| formula | space group | system | experiment | theory | remark | result |
|---|---|---|---|---|---|---|
| cubic strontium stannate | Pm-3m | - | - | PBE | - | enthalpy of formation -2.2 eV per atom |
| AgFe6VO12 | P-1 | - | - | PBE+U | - | volume per atom 11 Å^3/atom |
| PdNi | R-3m | - | - | PBEsol | - | electronic DOS g(EF) 1.748 states/eV per atom; mean Fermi speed 2.794 10⁵ m/s; spin polarization near the Fermi level -83.21 %; maximum spin magnetic moment on a single atom 0.828 Bohr magnetons |
| ordered GeS1.5Se0.5 | P3m1 | - | - | PBE+D3(BJ) | - | density 4.428 g/cc; average nearest-neighbor distance 2.446 Å; unit-cell edge length a 3.462 Å; lattice constant c 11.58 Å; average of the 6 shortest interatomic distances from the Ge site 2.454 Å |
| Ag5Pb2O6 | P-31m | [0001], [11-20] shear strain component = +4.5% | - | r2SCAN | - | average nearest-neighbor distance 2.168 Å; shortest O–neighbor distance in the first coordination shell 2.117 Å; distance from O to its farthest first-shell neighbor 2.319 Å |
| Al3As2Sb | I-4m2 | - | - | PBE0 | - | calculated electronic band gap 2.5 eV |
| NbWAl10 | P312 | - | - | MACE-MPA-0 (machine-learned potential) | - | bulk modulus B 143 GPa |
| TiPtSi | F-43m | +1% uniaxial strain along [001] | - | PBE | - | density 8.759 g/cc; average nearest-neighbor distance 2.556 Å; shortest Pt–neighbor distance in the first coordination shell 2.556 Å; distance from Pt to its farthest first-shell neighbor 2.556 Å; avg. transverse strain εT -0.372 % |
| AlGa5Se6 | - | isolated sheet, -0.75% in-plane biaxial strain | - | r2SCAN | doubtful | conduction band minimum below the vacuum level 3.5 eV |
| arsenic(III) selenide (As2Se3) | C2/m | uniaxial strain ε = -2% along [001] | As2Se3 (C2/m): a = 13.37, b = 3.73, c = 9.31 Å (powder, diffraction, on the paper's own axes); unstrained As2Se3 (amorphous, glass): density = 4.64 g/cm³ | PBE+D3(BJ) | - | unit-cell edge length a 13.30 Å; lattice parameter b 3.770 Å; lattice constant c 9.091 Å; density 5.670 g/cc; average nearest-neighbor distance 2.543 Å; shortest As–neighbor distance in the first coordination shell 2.467 Å |
| titanium monophosphide (TiP) | Fm-3m | - | - | PBEsol | - | density of states N(E) averaged over approximately EF ± 0.2 eV 0.625 states/eV per atom; mean Fermi speed 5.241 10⁵ m/s; arithmetic mean of the Voigt and Reuss shear moduli 88.57 GPa; VRH Young's modulus 221.5 GPa; elastic stiffness constant C11 361.4 GPa; elastic stiffness constant C12 40.99 GPa |
| CsGeI2Br | Pmmm | P = 2 GPa | - | PW91 | - | volume per atom 37 Å^3/atom |
| manganese phosphorus trisulfide (MnPS3) | C2/m | uniaxial strain ε = +2.25% along [010] | unstrained MnPS3 (monoclinic layered, antiferromagnetic, C2/m): ordered moment = 4.43 μB (for Mn, neutron powder diffraction) | r2SCAN+rVV10 | - | maximum spin magnetic moment on a single atom 4.386 Bohr magnetons; strain-induced change in total energy 3.048 meV per atom; σ (uniaxial, tension positive) 2.115 GPa |
| KTlF4 | I4/mcm | - | - | PBE | doubtful | enthalpy of formation -2.2 eV per atom |
| Co3PbN | Pm-3m | - | - | PET-OMat-S (machine-learned potential) | - | lowest zone-center optical phonon frequency (negative if imaginary) 128.7 cm⁻¹ |
| CdHg3STe3 | Pmm2 | uniaxial strain ε = +2.25% along [100] | - | r2SCAN | - | lowest zone-center optical phonon frequency (negative if imaginary) 13.29 cm⁻¹ |
| SiGe2C | P-4m2 | uniaxial strain ε = +1.5% along [100] | - | PBEsol | - | volume per atom 17 Å^3/atom |
| La2YSc3O9 | P3m1 | - | - | r2SCAN | - | hole effective mass (harmonic mean over directions) 3.974 m_e |
| wurtzite gallium antimonide | P63mc | initial structure: wurtzite | GaSb (ZnS type, F-43m): formation enthalpy = -41.7 kJ/mol, or -0.216 eV/atom (298 K) | RPBE | - | enthalpy of formation -0.2 eV per atom |
| marshite (cuprous iodide) | - | -2% (111) biaxial strain | unstrained CuI (γ, F-43m): hole mass = 1.4 m_e | rSCAN | - | hole effective mass (harmonic mean over directions) 0.533 m_e |
| hcp Cd | P63/mmc | +0.75% uniaxial strain along [11-20] | - | PET-MAD-S 1.6 (machine-learned potential) | - | strain-induced change in total energy 0.097 meV per atom; σ (uniaxial, tension positive) 0.083 GPa |
| 3R-molybdenum diselenide | - | +2% (0001) biaxial strain | unstrained MoSe2 (P63/mmc): static permittivity = 20 (in the basal plane) | PBE+D3(BJ) | - | total (electronic + ionic) dielectric constant 16 |
| HfZrWMo3 | R3m | - | - | PET-OMat-S (machine-learned potential) | - | lowest zone-center optical phonon frequency (negative if imaginary) 126.1 cm⁻¹ |
| CaCdAsI | Pmm2 | P = 1 GPa | - | r2SCAN | doubtful | hole effective mass (harmonic mean over directions) 1.747 m_e |